- Mo3Au2 (I4/mmm): PET-OMAD-S (machine-learned potential) G_VRH 72.26 GPa, VRH-averaged elastic modulus E 195.9 GPa, stiffness matrix element C11 277.3 GPa, stiffness matrix element C12 227.4 GPa, stiffness matrix element C13 179.5 GPa, stiffness matrix element C33 305.5 GPa
- BrCa4IP2 (P2/m, No. 10): LAK calculated lowest direct bandgap 2.204 eV
- AlBGa2Sb4 (P3m1, No. 156), +1% biaxial strain parallel to (0001): MACE-MPA-0 (machine-learned potential) (remark: without LO-TO splitting) ω_max(Γ) 446 1/cm
- Rb2HfBr6 (I4/m): r2SCAN G_VRH 4.99 GPa, VRH-averaged elastic modulus E 13.16 GPa, stiffness matrix element C11 22.95 GPa, stiffness matrix element C12 5.36 GPa, stiffness matrix element C13 9.73 GPa
- AlCsS2 (C2/c, No. 15): HSE06+BSE 589 nm refractive index with excitonic contributions included 2.056
- Bi2O6S (C2/c, No. 15): r²SCAN+D3(BJ) calculated lowest direct bandgap 3.592 eV
- ScAl2BN4 (Pm): r2SCAN orientationally averaged electronic relative permittivity ε_r,∞ 5.308, long-wavelength refractive index n_∞ averaged over polarisation directions 2.304
- AsCd2N3Si2 (C2, No. 5): MS-B86bl (remark: doubtful: it includes the strain energy of another functional's geometry) formation energy from the elements -0.24 eV atom⁻¹
- AlInN2 (P-4m2, No. 115), +1% [100] uniaxial strain: r2SCAN low-frequency dielectric constant 10.2
- Ag2CuO (C2/m, No. 12): HSE06 formation energy from the elements -0.05 eV atom⁻¹
- LaO4Ta (I41/a, No. 88), +1.2% biaxial strain parallel to (001): PBEsol (remark: without LO-TO splitting) ω_max(Γ) 800 1/cm [experimental value: unstrained LaO4Ta (P21/c): highest zone-centre phonon = 832 cm⁻¹ (polycrystal, 97.5% dense, infrared reflectivity fit)]
- Cu2Mg3Rh (P4/mmm, No. 123): HSE06 bulk elastic modulus 80 GPa